DFT results

CuIrGeS4 [Imma] | SOGGA | electron effective mass 0.39 m_e
tetragonal CoCuSn$_{4}$ [P4/mmm] | MACE-MPA-0 (machine-learned potential) | volume 21.4 Å³/atom
tetragonal Fr$_{2}$GeCl$_{4}$ [I4/mmm] | GGA-PBEsol | bulk modulus 20 GPa
monoclinic BaLaTeS [C2/m] | GGA-PBEsol | formation energy -1.88 eV/atom
tetragonal MgLa$_{4}$Al [P4/mmm] | PET-MAD-S 1.6 (machine-learned potential) (remark: doubtful: it relaxed to a cell whose proportions differ from the given one's by over 8%) | elastic constant C44 25.22 GPa | Poisson's ratio (Hill average) 0.361
orthorhombic Mg$_{2}$PtAg [Cmmm] | TM | volume 16.3 Å³/atom
hexagonal NiAl$_{2}$ [P$\bar{6}$2m] | MS-B86bl | formation energy -0.45 eV/atom
orthorhombic Ru$_{2}$GeSb [Pmc2$_{1}$] | PET-OMAD-S (machine-learned potential) | bulk modulus 159 GPa
tetragonal sodium hydrosulfide [I4/m], +1.2% equibiaxial strain in (001) | GGA-PBEsol | volume 16.9 Å³/atom
rocksalt strontium oxide [Fm$\bar{3}$m] | PBEsol+D3(BJ) | calculated smallest direct gap 3.280 eV [observed: smallest direct gap = 5.79 eV (NaCl structure, 2 K, at X)]
tetragonal Cd$_{2}$ZnSe$_{3}$ [I$\bar{4}$m2], under an applied pressure of 3 GPa | GGA-PBEsol | lowest optical phonon at the zone centre (negative if imaginary) 34.53 cm⁻¹ | mean lattice thermal conductivity at 300 K 3.605 W/(m K) | lattice thermal conductivity across the c axis at 300 K 3.998 W/(m K) | mean lattice thermal conductivity at 300 K with a single isotope of each element 3.661 W/(m K) [observed: Cd2ZnSe3 (alloy, P63mc) at ambient pressure: thermal conductivity = 2.449 W/(m K) (295 K, photopyroelectric diffusivity and effusivity)]
tetragonal BaCu$_{2}$B$_{2}$ [I4/mmm] | vdW-DF-cx | formation energy 0.22 eV/atom
tetragonal K$_{2}$AgSbO$_{4}$ [I$\bar{4}$], -2% equibiaxial strain in (001) | GGA-PBEsol | volume 18.0 Å³/atom
tetragonal Zr$_{2}$TaSi$_{2}$ [P4/mbm] | GGA-PBEsol (remark: without LO-TO splitting) | highest zone-center phonon 440 cm-1
monoclinic SnPbSi$_{2}$CGe$_{3}$ [Cm] | LAK (remark: doubtful: it includes the strain energy of another functional's geometry) | formation energy 0.41 eV/atom
LaCuSnS3 [P21/m] | r²SCAN (remark: doubtful: it relaxed to a cell whose proportions differ from the given one's by over 8%; without LO-TO splitting) | highest zone-center phonon 302 cm-1
VIr5 [Cmmm] | r²SCAN | lattice constant a 3.823 Å | lattice constant b 11.43 Å | lattice constant c 3.832 Å | density 20.07 g/cm³ | mean distance to the nearest neighbour 2.663 Å | mean distance from V to its 12 nearest neighbours 2.681 Å
orthorhombic InBiS$_{3}$ [Pnma] | MACE-MPA-0 (machine-learned potential) | volume 25.0 Å³/atom
orthorhombic Ca$_{2}$BiSb$_{2}$ [Immm] | r²SCAN | formation energy -0.82 eV/atom
tetragonal ditantalum silicide [P4/nmm] | PET-OMat-S (machine-learned potential) | volume 16.7 Å³/atom
rhombohedral Ag$_{2}$SrSnCl$_{6}$ [R3] | DFT-LDA | formation energy -1.34 eV/atom
SrPtSb2 [Cmmm] | GGA-PBEsol | density of states within about 0.2 eV of the Fermi level 0.199 states/eV per atom | shear modulus (Hill average) 23.34 GPa | Young's modulus (Hill average) 62.19 GPa | Poisson's ratio (Hill average) 0.332 | longitudinal speed of sound in a polycrystal 3.364 km/s | transverse speed of sound in a polycrystal 1.686 km/s
tetragonal Zr$_{2}$N$_{2}$O [I4/mmm] | GGA-PBEsol | bulk modulus 157 GPa
rhombohedral Ti$_{2}$MnB$_{6}$ [R$\bar{3}$m] | DFT-LDA | magnetic moment 0.24 μB/atom